Compound  Symmetry  Case  observed  Functional  Remark  Result
rhombohedral NaAgClBr  R3m  -  -  hybrid DFT (HSE06)  -  computed band gap 3.62 eV
anatase-type ZrO2  -  phosphorus-on-oxygen substitution, on 1 of 20 sublattice sites  -  DFT-LDA  -  net spin moment of the cell 1 μB; largest spin moment on one atom 0.299 μB
monoclinic GaAlN2  Cm  neutral aluminum monovacancy (site 3 of 3), 24 atoms per supercell  -  DFT-LDA  doubtful: the moment doesn't fit the electron count, so bands are partly filled on this k-mesh  net spin moment of the cell 1.189 μB; largest spin moment on one atom 0.209 μB
FeCu  P4/mmm  -  Fe0.5Cu0.5 (alloy, Fm-3m): ordered moment = 2.35 μB (for Fe, low-temperature saturation magnetization)  RPBE  -  density of states within about 0.2 eV of the Fermi level 0.971 states/eV per atom; mean Fermi velocity 3.521 10⁵ m/s; spin polarisation near the Fermi level -57.95 %; largest spin moment on one atom 2.478 μB
CoIr2  C2/c  -  -  DFT (r2SCAN)  -  density of states within about 0.2 eV of the Fermi level 1.096 states/eV per atom; spin polarisation near the Fermi level -2.24 %
triclinic Ge3Si  P-1  neutral native silicon interstitial, 32 atoms per supercell  -  DFT (PBEsol)  -  computed gap between filled and empty levels 0.000 eV
triclinic SnHf2SiO8  P-1  -  -  DFT (PBE)  -  volume 11.4 Å³ per atom
hexagonal NiFe  P-6m2  (11-20) face, film thickness 8.6 Å  -  DFT (PBEsol)  -  density of states within about 0.2 eV of the Fermi level 0.947 states/eV per atom; largest spin moment on one atom 2.935 μB
Si3H  -  2D slab, F-terminated in place of the outermost H  -  DFT (r2SCAN)  -  electron affinity 5.82 eV
monoclinic TaVO5  P21/m  (0 1 0) face, film thickness 9.3 Å  -  MS2  -  computed smallest direct gap 1.398 eV
cubic AlSb  F-43m  (1 1 0) face, film thickness 13.1 Å  -  MACE-MPA-0+D3(BJ) (machine-learned potential)  -  surface energy 0.74 J/m²
trigonal Si6CGe5  P3m1  neutral silicon monovacancy (site 6 of 6), 36 atoms per supercell  -  DFT-LDA  -  density of states within about 0.4 eV of the Fermi level 0.167 states/eV per atom
tetragonal Ba2TaSnO6  P4/mmm  antimony-on-tin substitution, on 1 of 4 sublattice sites  -  SevenNet-l3i5 (machine-learned potential)  -  substitution energy 0.69 eV
hexagonal MoSiC2  P63mc  gallium-on-silicon substitution, on 1 of 8 sublattice sites  -  DFT (PBE)  -  substitution energy 1.15 eV
orthorhombic AuCuIn  Cmcm  (0 0 1) face, film thickness 4.5 Å  -  SevenNet-l3i5 (machine-learned potential)  -  surface energy 0.74 J/m²
monoclinic CdBiO2Cl  P21/m  -  -  MACE-MPA-0+D3(BJ) (machine-learned potential)  -  bulk modulus 52 GPa
trigonal BaTaSbO6  P312  -  -  DFT (PBEsol)  -  elastic constant C13 51.10 GPa; elastic constant C33 94.68 GPa; elastic constant C44 32.92 GPa; Poisson's ratio (Hill average) 0.316; longitudinal speed of sound in a polycrystal 4.777 km/s; transverse speed of sound in a polycrystal 2.476 km/s
monoclinic W3S4Se2  Cm  2D slab, 2-layer slab  -  optB88-vdW  doubtful  ionization potential 4.82 eV
orthorhombic Fe5Ni  Cmmm  (0 1 0) face, film thickness 3.9 Å  -  DFT (PBEsol)  -  net magnetic moment 2.34 μB per atom
orthorhombic Ta2WMoS8  Pmm2  -  -  optB88-vdW  -  density of states within about 0.4 eV of the Fermi level 0.414 states/eV per atom
orthorhombic PtNiAl2  Pmmm  (1 1 0) face, film thickness 6.4 Å  -  DFT (r2SCAN)  -  work function 4.83 eV
cubic perovskite LaTiO3  -  -  -  DFT (PBEsol)  -  density of states within about 0.4 eV of the Fermi level 0.361 states/eV per atom
MgMn6Sn6  P6/mmm  -  -  r2SCAN+rVV10  doubtful: it includes the strain energy of another functional's geometry  formation energy -0.08 eV per atom
NbP2  C2/m  neutral B interstitial, 36-atom cell, P-rich  -  DFT (PBE)  doubtful: it includes the strain energy of another functional's geometry  formation energy 1.85 eV
W2S3Se  P-6m2  neutral W vacancy (site 2 of 3), 36-atom cell, from the pure elements  -  MACE-MPA-0+D3(BJ) (machine-learned potential)  -  formation energy 3.72 eV
monoclinic TiCrV2O8  C2/m  -  -  SevenNet-0 (machine-learned potential)  doubtful: the cell and its end members may not have kept one structure  energy of mixing from CrVO4 and TiVO4 in the Cmcm structure 11.89 meV/atom
trigonal CaAl2Si2  P-3m1  (11-20) face, film thickness 8.3 Å  -  DFT (PBE)  doubtful: it includes the strain energy of another functional's geometry  surface energy 0.94 J/m²
orthorhombic MoPt2  Immm  (0 1 0) face, film thickness 3.9 Å  -  DFT (PBEsol)  -  density of states within about 0.2 eV of the Fermi level 1.351 states/eV per atom
monoclinic GeSiO4  P21/c  -  -  SevenNet-0 (machine-learned potential)  -  volume 8.8 Å³ per atom
monoclinic Hf3ZrS4Se4  Pm  2D slab, 2-layer slab  -  rSCAN  -  ionization potential 6.12 eV
monoclinic TaNbAl6  C2/m  -  -  DFT (PBEsol)  -  lattice constant a 9.348 Å; lattice constant b 3.823 Å; lattice constant c 7.646 Å
monoclinic Na2CO3  -  -  -  DFT (PBEsol)  -  mean electron effective mass 0.61 electron masses